At the r2SCAN meta-GGA level, Sr3Ga3Ge2TaO14 in P321 shows a volume of 13.6 Å³ per atom.

According to r2SCAN meta-GGA, NiBi3 in Pnma has a volume of 27.6 Å³ per atom.

As measured, LaVO4 (P21/c) has a volume of 13.91 Å³/atom (diffraction). At the HSE06 hybrid DFT level, LaVO4 in I41/a shows a volume of 13.4 Å³ per atom.

At the r2SCAN meta-GGA level, orthorhombic perovskite CaOsO3 (NSP calculation) shows a volume of 11.4 Å³ per atom.

At the HSE06 hybrid DFT level, Sr6Pb7Mn13O39 in P1 shows a volume of 11.2 Å³ per atom.

According to r2SCAN meta-GGA, Ca2ErTaO6 in R3 has a volume of 13.6 Å³ per atom.

According to r²SCAN+U, CrNbO4 in I41md has a volume of 10.9 Å³ per atom.

Experimentally, Y2C (R-3m) has a volume of 22.71 Å³/atom (diffraction). According to DFT (PBEsol), Y2C in R-3m has a volume of 22.3 Å³ per atom.

According to r2SCAN meta-GGA, TiGaSb in P4/nmm has a volume of 19.3 Å³ per atom.

According to HSE06 hybrid DFT, Cs2CuAlCl2F4 in P21/m has a volume of 30.0 Å³ per atom.

At the r2SCAN meta-GGA level, Li2Sr2ScGaN4 in P21 shows a volume of 13.9 Å³ per atom.

According to r²SCAN+rVV10, ordered InSb0.25As0.75 in Cmcm has a volume of 31.3 Å³ per atom.